Calculated properties

Crystal	Symmetry	lab value	Method	Remark	ΔE_f [eV/atom]
In2GaSb3 (indium gallium antimonide)	No. 164	-	r²SCAN	-	0.00
BaSrNb2O6 (barium strontium niobium oxide)	No. 123	-	MACE-MPA-0 (machine-learned potential)	-	-2.91
Sc2Ru2GeSi	No. 31	-	PBE	-	-0.79
CaHgI3 (calcium mercury iodide)	No. 161	-	WC	doubtful: it includes the strain energy of another functional's geometry	-1.11
ZrWGe	Ima2	-	PBEsol	-	-0.26
Gd2GaAlO6 (gadolinium gallium aluminum oxide)	No. 148	-	MACE-MPA-0 (machine-learned potential)	-	-3.09
Zr2Mo3Co	P63/mmc	-	PBE	-	-0.14
intermetallic LiRhIn2	No. 225	-	r²SCAN	-	-0.50
BaSrAl8	Cmmm	-	MACE-MPA-0 (machine-learned potential)	-	-0.23
NbWMo2S8 (niobium tungsten molybdenum sulfide)	No. 44	-	optB86b-vdW	doubtful: it includes the strain energy of another functional's geometry	-1.08
beta-CdP2	No. 96	-	PBEsol	-	-0.11
GaAlSe3	C2/m	-	PBE	-	-0.64
V2Hf2S7Se	No. 156	-	PBE+D3(BJ)	-	-1.24
CoNiGeSi	No. 31	-	PBEsol	-	-0.48
Cs2CuV3F12 (cesium copper vanadium fluoride)	No. 12	-	PBE+U	-	-3.02
Ti4PdNi3Si4 (titanium palladium nickel silicide)	No. 6	-	MACE-MPA-0 (machine-learned potential)	-	-0.84
Al2S2Se	No. 164	-	PBE+D3(BJ)	-	-0.83
NbMo3S8	P-6m2	-	PET-MAD-S 1.6 (machine-learned potential)	doubtful: it includes the strain energy of another functional's geometry	-1.04
Rb2TaNbO6 (rubidium tantalum niobium oxide)	No. 25	-	r²SCAN	-	-2.80
ordered SnS0.5Se0.5	No. 166	-	MACE-MPA-0 (machine-learned potential)	-	-0.42
InAuO (indium gold oxide)	No. 123	-	PBE	-	0.05
Zr3N4	I-43d	-	PET-MAD-S 1.6+D3(BJ) (machine-learned potential)	-	-1.64
intermetallic WAl2NbCo8	No. 156	-	PBEsol	-	-0.20
Cu3O2Se	P-6m2	-	MACE-MPA-0 (machine-learned potential)	-	-0.31
ordered Sn0.75Si0.25S2	No. 47	-	PBEsol	doubtful: it includes the strain energy of another functional's geometry	-0.35
Hf3Si4C3Ge4	No. 160	-	r2SCAN+rVV10	-	0.18
PtFe	Pm-3m	PtFe (P4/mmm): formation enthalpy = -46 kJ/mol (high-temperature direct synthesis calorimetry)	r2SCAN+rVV10	not the ground state	-0.18
GeSn2N4	No. 11	-	PET-OMAD-S+D3(BJ) (machine-learned potential)	-	0.03
δ1-MoN	-	MoN (phase not stated): formation enthalpy = -0.363 eV/atom	LDA	-	-0.76
AsPO5	Cc	-	PBE	-	-1.44
K6CSe	P-6m2	-	MACE-MPA-0 (machine-learned potential)	doubtful: it relaxed to a cell whose proportions differ from the given one's by over 8%	0.21
TiHf2TaO8 (titanium hafnium tantalum oxide)	No. 47	-	r²SCAN	doubtful: it includes the strain energy of another functional's geometry	-3.45